Computed values

| Formula | Symmetry | System | Theory | ΔEf [eV atom⁻¹] | experimental value |
|---|---|---|---|---|---|
| VScAsSe2 | P4/nmm, tetragonal | - | r2SCAN+rVV10 | -1.0 | - |
| Mo3MgO6 | C2, monoclinic | - | r2SCAN+U | -2.1 | - |
| AlMg2NaS4 | I-4, tetragonal | - | r2SCAN+rVV10 | -1.5 | - |
| Te2S3 | P1, triclinic | - | r2SCAN+rVV10 | 0.0 | - |
| tellurium disulfide | Ama2, orthorhombic | NM calculation | r2SCAN+rVV10 | 0.1 | - |
| InSe | I4/m | - | r2SCAN+rVV10 | -0.6 | InSe (R3m): formation enthalpy = -118 kJ/mol, or -0.611 eV per atom (at 298 K) |
| AgRbF3 | Pm-3m, cubic | - | r2SCAN | -2.1 | - |
| ZrSr3Se5 | C2/m, monoclinic | - | r2SCAN | -2.1 | - |
| magnesium silicon nitride | R-3m, rhombohedral | - | PBEsol | -1.1 | - |
| VTiZrO6 | Pna2_1, orthorhombic | - | r2SCAN+U | -3.2 | - |
| Ca2RuH6 | Fm-3m | - | r2SCAN | -0.7 | - |
| Fe4BaAs4 | Pmm2, orthorhombic | - | r2SCAN | -0.3 | - |